Computed values

Calculations on TlFeSe2 (C2/m) with r²SCAN+rVV10 yield a theoretical least direct gap of 1.14 eV. Calculations on copper(I) selenocyanate (P6₃mc) with HSE06 hybrid DFT yield a theoretical least direct gap of 3.12 eV. With DFT (PBEsol), we obtain for gallium(III) sulfide (Imm2) a theoretical least direct gap of 1.50 eV. As measured, Ga2S3 (Cc) has a band gap of 3.2 eV. With HSE06 hybrid DFT, we obtain for cubic lead titanate (Pm3̄m) a theoretical least direct gap of 2.73 eV, a density of 8.34 g/cm³ and an energy above competing phases of 46 meV/atom. Measurements on PbTiO3 (P4mm) find a density of 7.78 g/cm³ (ceramic). With HSE06 hybrid DFT, we obtain for thulium oxyiodide (P4/nmm) (remark: 4f levels left out) a theoretical least direct gap of 4.61 eV. With HSE06 hybrid DFT, we obtain for bismuth orthoborate (P2₁/c) a theoretical least direct gap of 4.65 eV, a theoretical band gap with spin-orbit coupling of 3.78 eV, a density of 6.68 g/cm³ and an energy above competing phases of 6 meV/atom. With HSE06 hybrid DFT, we obtain for Au2 Bi4 O9 (P4̄2₁c) a theoretical least direct gap of 2.36 eV and a theoretical band gap with spin-orbit coupling of 2.03 eV. Calculations on Ca3 H2 Sn1 (Cmcm) with HSE06 hybrid DFT yield a theoretical least direct gap of 0.56 eV, a theoretical band gap with spin-orbit coupling of 0.51 eV, a density of 3.02 g/cm³ and an energy above competing phases of -30 meV/atom. Calculations on Ge2SbSeBr2 (P-3m1) with HSE06+D3 yield a theoretical least direct gap of 0.38 eV, a density of 5.25 g/cm³ and an energy above competing phases of 77 meV/atom. Calculations on As7 Cs2 Na1 (R3m) with r²SCAN+rVV10 yield a theoretical least direct gap of 1.62 eV. With HSE06 hybrid DFT, we obtain for Pb1 S2 Sr1 (I4₁/amd) a theoretical least direct gap of 2.26 eV and a theoretical band gap with spin-orbit coupling of 1.57 eV. Calculations on Cd1 Sc2 Se4 (Fd3̄m) with HSE06 hybrid DFT yield a theoretical least direct gap of 1.36 eV. With HSE06 hybrid DFT, we obtain for AgZn2InTe4 (I-4) a theoretical least direct gap of 1.34 eV. Calculations on rock-salt yttrium nitride (Fm3̄m) with DFT (PBEsol) yield a theoretical least direct gap of 0.45 eV. Experiment gives YN (Fm-3m) a smallest direct gap of 1.45 eV (powder, optical absorption edge). With HSE06 hybrid DFT, we obtain for NaNO3 (R3m) a theoretical least direct gap of 4.67 eV. Calculations on defect chalcopyrite zinc gallium telluride (I4̄) with HSE06 hybrid DFT yield a theoretical least direct gap of 1.99 eV. Measurements on it find a band gap of 1.35 eV (defect chalcopyrite, 298 K, structure assignment uncertain). With HSE06 hybrid DFT, we obtain for calcite-type gallium borate a theoretical least direct gap of 6.24 eV, a density of 4.98 g/cm³ and an energy above competing phases of -11 meV/atom. Calculations on Ge1 O5 Sn1 Zn1 (C2/c) with HSE06 hybrid DFT yield a theoretical least direct gap of 3.83 eV, a density of 5.38 g/cm³ and an energy above competing phases of 36 meV/atom. With r2SCAN meta-GGA, we obtain for scandium trihydride (Pm3̄n) a theoretical least direct gap of 0.35 eV. With HSE06 hybrid DFT, we obtain for monoclinic LaBiOS₂ a theoretical least direct gap of 1.25 eV. Measurements on LaBiOS2 (tetragonal layered, CeOBiS2 type, P4/nmm) find a band gap of 1.0 eV (powder, diffuse reflectance). With HSE06 hybrid DFT, we obtain for Re1 S1 Te1 (F4̄3m) a theoretical least direct gap of 1.15 eV. With HSE06 hybrid DFT, we obtain for Au1 Hf1 Te3 Tl1 (P2₁/m) a theoretical least direct gap of 0.89 eV. With HSE06 hybrid DFT, we obtain for Bi2ZnTiO6 (I4mm) a theoretical least direct gap of 3.82 eV. Calculations on kiddcreekite Cu₆SnWS₈ with HSE06 hybrid DFT yield a theoretical least direct gap of 1.60 eV.